Simulation summary

Task: estimate the GFN1-xTB (tight binding) result for GeNi4Si3 [Pm, #6] (-1.5% equibiaxial strain in (010)) (remark: doubtful: it relaxed to a cell whose proportions differ from the given one's by over 8%).
Answer: energy difference ΔE with respect to the unstrained lattice 2.445 meV per atom and avg. in-plane stress (+ = tension) -1.752 GPa

Task: estimate the vdW-DF result for Ag2Mg [Fd-3m, #227].
Answer: Poisson's ratio from the Hill-averaged bulk and shear moduli 0.344, speed of sound (longitudinal, polycrystalline) 3.756 km/s, transverse wave speed c_T in a polycrystalline solid 1.833 km/s and θ_D^el 222.4 K

In experiments on unstrained In2S3 (β, I41/amd), the smallest direct gap is 2.03 eV (300 K, optical).
Task: estimate the GW (G0W0@PBE) result for In2S3 [R-3m] (+1.5% biaxial strain in the (0001) plane).
Answer: computed minimum direct energy gap 1.593 eV

Q: What does RPBE give for a sheet of Ge2SbAlS5 (-1.6% biaxial strain in its plane) (remark: doubtful)?
A: The valence band maximum below the vacuum level is 4.4 eV.

Task: estimate the SevenNet-l3i5 (machine-learned potential) result for AlLaO6ScTi [R3, #146].
Answer: lowest optical phonon frequency at Γ (imaginary shown as negative) 114.7 1/cm

Q: What does DFT-PBE give for Ni2PAsS2 [P21] (+2% biaxial strain in the (001) plane)?
A: The a-axis lattice constant is 5.741 Å, the lattice parameter b is 5.745 Å, the c is 5.571 Å, the mass per unit volume is 5.195 g cm⁻³, the average nearest-neighbor distance ⟨d_NN⟩ is 2.262 Å and the shortest As–neighbor distance in the first coordination shell is 2.315 Å.

Task: estimate the DFT-r2SCAN result for BiInNi2O6 [R3] (remark: doubtful: it includes the strain energy of another functional's geometry).
Answer: ΔE_f -1.2 eV/atom

Task: estimate the SevenNet-l3i5 (machine-learned potential) result for O6ScY3 [R3, #146].
Answer: average volume per atom 14 Å^3/atom

Task: estimate the rev-vdW-DF2 result for RuO4 [C2/c] (at 4 GPa) (remark: doubtful).
Answer: hole conductivity effective mass (directional harmonic mean) 1.774 m0

Q: What does DFT-PBE give for Se4SnZr [I-4, #82] (+1% equibiaxial strain in (001))?
A: The average volume per atom is 35 Å^3/atom.

Q: What does DFT-PBE give for AlGa4N5 [I-4m2, #119] (+0.75% equibiaxial strain in (100))?
A: The average volume per atom is 12 Å^3/atom.

Q: What does PBE+U give for Co5Na2O14Si4 [P-1, #2]?
A: The ΔE_f is -2.3 eV/atom.

In experiments on MgI2 (P-3m1), the volume is 34.18 Å³/atom (150 K, diffraction).
Q: What does vdW-DF give for magnesium iodide [R-3m, #166]?
A: The average volume per atom is 37 Å^3/atom.

Task: estimate the DFT-PBEsol result for PbRuTi [P-62m, #189] (at a pressure of 2 GPa).
Answer: a-axis lattice constant 6.884 Å, c 3.925 Å, mass per unit volume 11.01 g cm⁻³, average nearest-neighbor distance ⟨d_NN⟩ 2.689 Å and mean distance between the lead site and the 9 closest atoms 2.752 Å

Task: estimate the TASK result for C2GeSn [Cm, #8] (biaxially strained by +1% in the (001) plane, cell otherwise fixed).
Answer: computed minimum direct energy gap 2.391 eV

Q: What does DFT-PBEsol give for 2H-germanium (at a pressure of 4.5 GPa) (remark: doubtful)?
A: The lowest optical phonon frequency at Γ (imaginary shown as negative) is 41.60 1/cm.